Calculated properties

1. Nb2Al in P42/mnm, (310) surface: r²SCAN surface energy σ 2.37 J m⁻²
2. CuPdS2(011) surface in Pmna: r²SCAN surface energy σ 0.58 J m⁻²
3. alpha-GaPO4(01-12) surface: r²SCAN E_vac − E_CBM (semilocal DFT) 3.04 eV, ionization potential (semilocal DFT) 8.40 eV
4. Hf3CN2 in Immm, dilute solid solution of gold: r²SCAN Au solution enthalpy 3.82 eV, solution enthalpy ΔH_sol of Au at the solid solubility limit 3.84 eV, V(cell with one Au solute) − V(pristine cell) 5.4 Å³
5. Ag16CuHg8Sn7Se8S24 in Cm: r2SCAN+rVV10 largest site-resolved magnetic moment 0.30 μ_B, magnetisation μ_0M 0.00 T, abs((N_↑ − N_↓)/(N_↑ + N_↓)) at E_F 0.00 %, ferromagnetic stabilization energy relative to the lowest competing magnetic order -7 meV per magnetic atom
6. LiZnCl3 in Cmc21: DD-RSH-CAM with spin-orbit coupling theoretical difference between the lowest direct and fundamental band gaps (E_dir − E_g) in DD-RSH-CAM 0.00 eV
7. D0a NbPt3: r²SCAN cell volume per atom 15.6 Å3/atom [experiment: NbPt3 (P21/m): volume 15.35 Å³/atom (diffraction)]
8. Mg8Zn8Si16SbAs31 in P1: r2SCANh bandgap calculated with spin–orbit coupling (SOC) 1.83 eV, calculated density 4.16 g cm⁻³, decomposition energy (negative if stable) 20 meV atom⁻¹
9. La4Bi2O9 in P1: G0W0 with spin-orbit coupling theoretical VBM–CBM gap 4.02 eV
10. Ta3C in R-3m, dilute solid solution of selenium: r²SCAN ΔH_sol(Se on C site) 2.13 eV, E_sol(Se_C) at the solubility limit 3.76 eV, relaxation volume of Se on the C site 13.6 Å³
11. BaCa2V2O8 in P-3: r2SCAN+U calculated density 2.98 g cm⁻³, decomposition energy (negative if stable) 102 meV atom⁻¹
12. PrTh in R-3m: r²SCAN calculated density 9.05 g cm⁻³, decomposition energy (negative if stable) 14 meV atom⁻¹, DOS at the Fermi level 1.08 per eV per atom
13. Ca16NiSi7O32(010) surface in P1: r²SCAN surface energy σ 0.99 J m⁻²
14. Ba3SrO4 in R3m: r2SCAN0 theoretical lowest direct bandgap 4.44 eV, calculated density 5.81 g cm⁻³
15. Zr2FeGa8 in P4/mmm, (001) surface: r²SCAN surface energy σ 1.23 J m⁻²
16. Ag2ZnSiSeS3 in Cm: r²SCAN calculated density 4.67 g cm⁻³, decomposition energy (negative if stable) 46 meV atom⁻¹, E_coh 3.45 eV atom⁻¹
17. Fe6AlGe(001) surface in P4/mmm: r²SCAN surface energy σ 2.06 J m⁻²
18. Gd3SnO in Pm-3m, (100) surface: r2SCAN+rVV10 surface energy σ 1.09 J m⁻²
19. Rb2CdSnTe4(110) surface in I-42m: r2SCAN+rVV10 surface energy σ 0.30 J m⁻²
20. MnCo3Ge2 in P-3m1: r²SCAN average formation energy E_f for a vacancy set 0.45 eV
21. TaZn2Al in P4/mmm: r²SCAN formation energy from the elements -0.21 eV atom⁻¹
22. fcc Pb, neutral lattice vacancy: r2SCAN+rVV10 vacancy-induced change in total magnetic moment 0.00 μ_B
23. HfSi2O6 in C2/c: r²SCAN K_0 106 GPa
24. HfPtZn2 in F-43m: r²SCAN calculated density 13.19 g cm⁻³, decomposition energy (negative if stable) 79 meV atom⁻¹, E_coh 4.36 eV atom⁻¹, DOS at the Fermi level 0.40 per eV per atom
25. rhombohedral BaTiO3: HSEsol net spin moment 0.00 μ_B/atom
26. Mn6Fe7 in R3m, (10-11) surface: r²SCAN surface energy σ 2.29 J m⁻²
27. CaMg7Cd24Te32(100) surface in Fmm2: r²SCAN surface energy σ 0.30 J m⁻²
28. LaNiSb in P63/mmc: r²SCAN formation energy from the elements -0.97 eV atom⁻¹
29. wurtzite ZnO in P63mc: HSE06 net spin moment 0.00 μ_B/atom [experiment: ZnO (P63mc): saturation moment per atom 0.0045 μB (298 K, defect-induced magnetism, 480 nm thick film, maximum versus thickness; bulk is diamagnetic, SQUID magnetometry)]
30. MgZr4C3 in R-3m: r²SCAN K_0 124 GPa
31. Y4RhAg in F-43m: r²SCAN K_0 62 GPa
32. CaWO4 in I41/a: HSE06 theoretical VBM–CBM gap 5.69 eV